Calculated properties

Q: What does PW91 give for a freestanding sheet of AuInS2 (cell parameters taken from AuInSe2) (remark: doubtful)?
A: The D(E) averaged from about 0.2 eV below to about 0.2 eV above EF is 0.140 states/eV per atom.

Q: What does PBEsol give for face-centered cubic Co (biaxial ε∥ = +0.5%, (110) plane)?
A: The D(E) averaged from about 0.2 eV below to about 0.2 eV above EF is 1.174 states/eV per atom, the mean carrier speed at the Fermi energy is 3.746 10⁵ m/s, the spin polarization around the Fermi energy is -73.45 % and the maximum local spin moment is 1.742 μ_B.
Experiment gives Co (cubic close-packed (fcc), nanocrystalline, Fm-3m) an ordered moment of 1.8 μB (film, 21.6 nm, for Co, 300 K, SQUID magnetometry).

Task: estimate the PBE result for In4GaSb5 (R3m) (-0.5% uniaxial strain along [11-20]) (remark: doubtful: the k-mesh, or the interpolation on it, may be too coarse).
Answer: D(E) averaged from about 0.2 eV below to about 0.2 eV above EF 0.030 states/eV per atom

Q: What does r2SCAN+rVV10 give for Ni2CoPtAl4 (P4/mmm)?
A: The D(E) averaged from about 0.2 eV below to about 0.2 eV above EF is 0.444 states/eV per atom.

Task: estimate the LDA result for PtSb4 (Ccce).
Answer: D(E) averaged from about 0.2 eV below to about 0.2 eV above EF 0.569 states/eV per atom

Q: What does LDA give for CdCuMg2O4 (P4mm) (remark: doubtful)?
A: The D(E) averaged from about 0.2 eV below to about 0.2 eV above EF is 0.111 states/eV per atom.

Q: What does rSCAN give for Ge2LaMn2 (I4/mmm)?
A: The D(E) averaged from about 0.2 eV below to about 0.2 eV above EF is 0.769 states/eV per atom, the spin polarization around the Fermi energy is -9.43 % and the maximum local spin moment is 3.319 μ_B.
When it is measured, the ordered moment is 3 μB (for Mn, 2 K, neutron diffraction).

Q: What does PBEsol give for NaMoO2 (R-3m)?
A: The D(E) averaged from about 0.2 eV below to about 0.2 eV above EF is 0.270 states/eV per atom and the mean carrier speed at the Fermi energy is 6.460 10⁵ m/s.

Task: estimate the r2SCAN result for C3NTi4 (Pm-3m).
Answer: D(E) averaged from about 0.2 eV below to about 0.2 eV above EF 0.199 states/eV per atom

Task: estimate the SCAN result for Al4CuRu (P4/mmm) (biaxial ε∥ = +1.5%, (110) plane).
Answer: D(E) averaged from about 0.2 eV below to about 0.2 eV above EF 0.338 states/eV per atom

Q: What does PBE give for CoFe (Cmmm)?
A: The D(E) averaged from about 0.2 eV below to about 0.2 eV above EF is 0.862 states/eV per atom, the mean carrier speed at the Fermi energy is 3.685 10⁵ m/s, the spin polarization around the Fermi energy is -63.09 % and the maximum local spin moment is 2.566 μ_B.
In experiments on CoFe (Pm-3m), the ordered moment is 2.8 μB (for Fe, ordered alloy, approximate, neutron diffraction and magnetization).

Task: estimate the r2SCAN result for H4HfSc (R-3m).
Answer: D(E) averaged from about 0.2 eV below to about 0.2 eV above EF 0.184 states/eV per atom

Q: What does rSCAN give for AlBaSi (P-6m2)?
A: The D(E) averaged from about 0.2 eV below to about 0.2 eV above EF is 0.466 states/eV per atom and the mean carrier speed at the Fermi energy is 4.951 10⁵ m/s.

Task: estimate the PBE result for VMn (Pm-3m) (+5.4% shear strain between [001] and [110]) (remark: doubtful).
Answer: D(E) averaged from about 0.2 eV below to about 0.2 eV above EF 0.368 states/eV per atom

Q: What does PBEsol give for a sheet of NiCrS2Br2?
A: The D(E) averaged from about 0.2 eV below to about 0.2 eV above EF is 0.440 states/eV per atom and the maximum local spin moment is 2.503 μ_B.

Task: estimate the MS2 result for MoP4TaW2 (Amm2).
Answer: D(E) averaged from about 0.2 eV below to about 0.2 eV above EF 0.371 states/eV per atom

Q: What does MS2 give for N2WZr (P-3m1)?
A: The D(E) averaged from about 0.2 eV below to about 0.2 eV above EF is 0.267 states/eV per atom and the mean carrier speed at the Fermi energy is 4.001 10⁵ m/s.

Q: What does PBEsol give for CuGaO2 (R3m) ([11-20] axis strained uniaxially by +0.75%)?
A: The D(E) averaged from about 0.2 eV below to about 0.2 eV above EF is 0.353 states/eV per atom, the strain energy is 0.138 meV per atom and the uniaxial stress (tension positive) is 0.555 GPa.

Task: estimate the PBE result for Ga5Lu3Ni (P-62m) ([0001] axis strained uniaxially by -1%).
Answer: D(E) averaged from about 0.2 eV below to about 0.2 eV above EF 0.279 states/eV per atom, strain energy 0.948 meV per atom and uniaxial stress (tension positive) -1.443 GPa

Task: estimate the PBE result for AuAgZn2 (Fm-3m).
Answer: D(E) averaged from about 0.2 eV below to about 0.2 eV above EF 0.244 states/eV per atom, mean carrier speed at the Fermi energy 14.12 10⁵ m/s, direction-averaged Drude plasma frequency 8.955 eV and bulk resistivity × MFP, directional mean 8.696 10⁻¹⁶ Ω m²

Q: What does PBEsol give for AlNTi2 MAX phase (biaxial ε∥ = -0.5%, (10-10) plane)?
A: The D(E) averaged from about 0.2 eV below to about 0.2 eV above EF is 0.458 states/eV per atom, the strain energy is 0.719 meV per atom and the average in-plane stress (tensile positive) is -1.866 GPa.

Task: estimate the PBE result for ordered Nb0.5Ta0.5O2 (Cm).
Answer: D(E) averaged from about 0.2 eV below to about 0.2 eV above EF 0.543 states/eV per atom

Q: What does LDA give for Se2TaTe2Ti (P-6m2)?
A: The D(E) averaged from about 0.2 eV below to about 0.2 eV above EF is 0.762 states/eV per atom.

Q: What does PBEsol give for IrMo (P-3m1)?
A: The D(E) averaged from about 0.2 eV below to about 0.2 eV above EF is 0.945 states/eV per atom.